Calculated properties

| Formula | Space group | Case | Functional | Remark | Result | lab value |
|---|---|---|---|---|---|---|
| CsCrP2O7 | P21/c | at 600 K | r2SCAN+U | - | heat-carrier mean free path (median) 2.0 nm; median speed of heat-carrying phonons 1.9 km/s; median lifetime of heat-carrying phonons 1.6 ps | - |
| Sr3Ge2O7 | I4/mmm | at 600 K | r²SCAN | - | intragranular κ_lat along the a axis (grain size 100 nm) 3.9 W/(m K); κ_L ∥ b (within one 100 nm grain) 3.9 W/(m K); κ_L ∥ c (within one 100 nm grain) 2.1 W/(m K) | - |
| K3Sb2(NO3)2F7 | C2/m | holes | r2SCAN + SOC | The holes are so heavy that they may hop rather than move in bands, which the calculation assumes | thermopower at 600 K for a doping level of 1e+18 cm⁻³ 787 μV K⁻¹; thermopower at 600 K for a doping level of 1e+19 cm⁻³ 589 μV K⁻¹; thermopower at 600 K for a doping level of 1e+20 cm⁻³ 391 μV K⁻¹; thermopower at 600 K for a doping level of 1e+21 cm⁻³ 193 μV K⁻¹ | - |
| monoclinic CrVS3 | P21/m | T = 600 K | r²SCAN | - | frequency at 50% cumulative lattice thermal conductivity 73 1/cm; frequency at 90% cumulative lattice thermal conductivity 177 1/cm | - |
| trigonal BaSiTeO6 | P-31c | T = 300 K | r²SCAN | - | median phonon group velocity (heat-carrying modes, minimum-κ direction) 2.3 km/s; median phonon lifetime (heat-carrying modes, minimum-κ direction) 17 ps | - |
| ZnMnGa4Se8 | P-4 | - | r2SCAN+rVV10 | - | shortest Ga–Se bond length 2.41 Å; shortest Zn–Se bond length 2.47 Å; shortest Mn–Se bond length 2.52 Å | - |
| 27R-SiC | - | T = 300 K | r²SCAN | - | lattice thermal conductivity κ_L 370 W/(m K); lattice thermal conductivity without isotope scattering 410 W/(m K); lattice thermal conductivity at a crystallite size of 100 nm 87 W/(m K); lattice thermal diffusivity 170 mm²/s; ρc_v 2.14 MJ/(m³ K); anharmonic linewidth/frequency (heat-capacity-weighted, %) 0.13 | SiC (6H, P63mc): thermal conductivity 4.9 W/(cm K) (300 K) |
| rhombohedral Sr2NCl | R-3m | - | r²SCAN | - | V/N 23.0 Å³ per atom | volume 22.81 Å³/atom (diffraction) |
| orthorhombic Ca3MoN4 | Pmn21 | T = 600 K | r²SCAN | - | heat-carrier mean free path (median) 21 nm; median speed of heat-carrying phonons 3.7 km/s; median lifetime of heat-carrying phonons 6.1 ps | - |
| trigonal CaCd2As2 | P-3m1 | holes | HSE06 + SOC | - | maximum power factor divided by relaxation time at room temperature 6.0 ×10¹⁰ W/(m K² s); maximum power factor divided by relaxation time at 600 K 19 ×10¹⁰ W/(m K² s); maximum power factor divided by relaxation time at 900 K 37 ×10¹⁰ W/(m K² s) | - |
| ZnSnTeO6 | P321 | - | r²SCAN | signs depend on the cell's orientation | piezoelectric constant e11 0.14 C/m²; piezoelectric constant e14 -0.15 C/m² | - |
| CoNbO4 | C2/m | at 300 K | r2SCAN+U | - | frequency at 50% cumulative lattice thermal conductivity 85 1/cm; frequency at 90% cumulative lattice thermal conductivity 239 1/cm | - |
| orthorhombic BaCaZnS3 | Cmcm | - | r²SCAN | - | α_e 1.96; polaronic binding energy of a conduction electron 60 meV; electron-polaron mass m_pol 0.71 m_0; hole polaron coupling constant (Froehlich alpha) 2.73; h⁺ polaron binding energy 86 meV; m* (hole polaron) 1.9 m_0 | - |
| orthorhombic ErMn2O5 | Pbam | - | r2SCAN+U | without LO-TO splitting | highest-frequency Γ mode without LO–TO splitting 726 1/cm | - |
| BaAg2SnSe2S2 | C2 | - | r2SCAN+rVV10 | - | percent expansion of the a axis for 1% volume expansion 0.32; per cent change in b-axis length for a unit-cell volume change of 1 per cent 0.46; percent c-axis strain at 1% volumetric strain 0.04 | - |
| triclinic Nb2S9 | P-1 | - | r2SCAN and r2SCAN+rVV10 | - | ε_s 7.2 | - |